| Compound | Space group | System | Functional | Calculated energy band gap [eV] | observed |
|---|---|---|---|---|---|
| monoclinic LiSnBr3 (lithium tin bromide) | P21/m, #11 | - | r2SCAN+rVV10 | 2.7 | - |
| rhombohedral MgSc2SnO6 (magnesium scandium tin oxide) | R3, #146 | at 8 GPa | SCAN | 4.8 | - |
| trigonal AlSnTe3 (aluminum tin telluride) | P-31m, #162 | -2% biaxial strain in the (0001) plane | rVV10 | 0.4 | - |
| monoclinic AlCuSTe | Cc, #9 | +1% biaxial strain in the (001) plane | CAM-B3LYP+SOC | 5.1 | - |
| monoclinic CaC2N2Se2 | C2/c, #15 | - | M08-SO | 6.3 | - |
| rhombohedral SrTiBr6 (strontium titanium bromide) | R-3m, #166 | - | GGA-PBEsol | 1.5 | - |
| orthorhombic VHfCN | Pmn21, #31 | - | r2SCAN+D3(BJ) | 0.0 | - |
| cubic intermetallic NiAu3Al8 | Pm-3m, #221 | - | r2SCAN+rVV10 | 0.0 | - |
| hexagonal Nb4B2SnGe | P-6m2, #187 | - | DFT-LDA | 0.0 | - |
| rhombohedral PdPt2As2 (palladium platinum arsenide) | R-3m, #166 | on the lattice of PdPt2Sb2 | TPSS | 0.0 | - |
| BeZnTe2 | P-4m2 | - | HSE12s | 2.6 | - |
| trigonal ZrSn2S4Se2 | P3m1, #156 | - | HSE06+D3(BJ) | 1.2 | - |
| orthorhombic CdZn3Se4 (cadmium zinc selenide) | Amm2, #38 | - | HSE06 hybrid DFT | 2.1 | CdZn3Se4 (alloy, F-43m): band gap 2.46 eV (film, 15 K, photoluminescence) |
| tetragonal intermetallic AgV2Ga4 | I4/mmm, #139 | - | GGA-PBEsol | 0.0 | - |
| KRbH2F4 | I422 | at 2 GPa | r2SCAN+D3(BJ)-ATM | 8.1 | - |
| Sc3GeO | Pm-3m | on the lattice of Sc3SnO | HISS | 0.0 | - |